NiScAs (F-43m), -0.5% (001) biaxial strain by r2SCAN0 → computed lowest direct bandgap 2.223 eV
PtLaAsF (P4/nmm) by GGA-PBEsol (remark: without LO-TO splitting) → ω_max(Γ) 260 cm⁻¹
Sc3MgO (Pm-3m) by HSE → computed electronic band gap 0.00 eV
B2NP (P-4m2), -1.5% (110) biaxial strain by HSE → computed electronic band gap 2.00 eV
Mo3TaHf2 (P4mm) by PBEsol+DMFT → maximum long-time d-shell magnetic moment in the paramagnetic phase 0.129 μB, largest equal-time local magnetic moment of any d shell 1.749 μB, quasiparticle mass enhancement 1.057
In6WO12 (R-3), -2.4% uniaxial strain along [0001] by SevenNet-0 (machine-learned potential) → mean atomic volume 12.8 Å³/atom [lab value: unstrained In6WO12 (R-3): volume 12.19 Å³/atom (diffraction)]
In2ZnTi (P4/mmm), cell parameters taken from ScZnIn2 by r2SCAN+rVV10 → mean density of states in a window of roughly ±0.2 eV centred on E_F 0.359 states/eV per atom
Pb3O4 (Pbam) by r2SCAN-L → mean atomic volume 17.1 Å³/atom [lab value: Pb3O4 (P42/mbc): volume 18.20 Å³/atom (293 K, diffraction)]
BaSrTe2O6 (R-3) by r2SCAN+D4 → static dielectric constant ε_0 10.3
ordered Mg0.5Zn0.5SiAs2 (Pc) by HSE → mean atomic volume 22.6 Å³/atom
ordered Si0.5Ge0.1Sn0.4 (R3m) by MACE-MPA-0 (machine-learned potential) → lowest ω_opt(Γ) (< 0 if imaginary) 37.15 cm⁻¹
SnPbZnMgS4 (P2/m), -1.2% uniaxial strain parallel to [010] by r²SCAN (remark: doubtful: the gap is so narrow that the bands may be crossed or inverted) → computed electronic band gap 0.03 eV
ordered In0.75Ga0.25P (P-4m2) by evGW@r2SCAN → computed lowest direct bandgap 1.690 eV [lab value: In0.75Ga0.25P (P63mc): band gap 1.6 eV (nanostructure, 10 K, photoluminescence assigned to band-to-band emission)]
Pt4MgY3Sb4 (P-43m) by GGA-PBEsol → compression modulus 107 GPa
Ru (Fm-3m) by HSE → mean density of states in a window of roughly ±0.4 eV centred on E_F 0.823 states/eV per atom
Mg5Zr (P2/m) by r²SCAN → mean atomic volume 22.2 Å³/atom
GaIn2NSb2 (P3m1), +3% biaxial strain in (11-20), no Poisson relaxation by GGA-PBEsol → mean density of states in a window of roughly ±0.2 eV centred on E_F 0.246 states/eV per atom, direction-averaged Drude plasma frequency 2.052 eV, ρ_0λ averaged over transport directions 59.30 10⁻¹⁶ Ω m², strain energy 17.50 meV atom⁻¹, average in-plane stress (σ_xx + σ_yy)/2 (tensile > 0) 3.345 GPa
ZrHfN (Pmn2_1) by GGA-PBEsol → ΔH_f -1.37 eV per atom
In2CdTe2Se2 (C2) by GGA-PBEsol (remark: without LO-TO splitting) → ω_max(Γ) 195 cm⁻¹
CrCoPt2 (P4/mmm) by MS-PBEl → mean density of states in a window of roughly ±0.2 eV centred on E_F 0.876 states/eV per atom, mean magnitude of the group velocity on the Fermi surface 3.406 10⁵ m/s, electron spin polarization in an energy window around E_F 31.84 %, maximum local spin moment 2.681 μB
Sr2YFeO6 (Fm-3m) by MACE-MPA-0 (machine-learned potential) (remark: not the ground state) → v_L (polycrystal) 6.117 km s⁻¹, transverse elastic wave velocity in the polycrystal 3.306 km s⁻¹, Debye temperature from elastic wave velocities 460.1 K
HgPb3S4 (P4/mmm) by PET-OMat-S (machine-learned potential) → elastic stiffness constant C44 15.67 GPa, Poisson's ratio ν_H in the Hill approximation 0.306, v_L (polycrystal) 3.353 km s⁻¹, transverse elastic wave velocity in the polycrystal 1.774 km s⁻¹, Debye temperature from elastic wave velocities 199.7 K
Pt5Ag (C2/m) by HSE03 → computed electronic band gap 0.00 eV
NaBO2 (sodium metaborate) (Cmc2_1), +3% [010] uniaxial strain, lateral dimensions fixed by r²SCAN (remark: without LO-TO splitting) → ω_max(Γ) 1448 cm⁻¹